CuInO2 in Pna21
functional: DFT (r2SCAN)
mean atomic volume: 14.2 Å³/atom
measured: CuInO2 (R-3m): volume 13.60 Å³/atom (diffraction)

Sc$_4$Se$_3$STe$_2$ in #5, biaxially strained by +1% in the (010) plane
functional: HSE03+SOC
computed E$_g$^dir: 1.593 eV
strain-induced change in total energy: 2.011 meV/atom
average in-plane stress (tensile positive): 1.197 GPa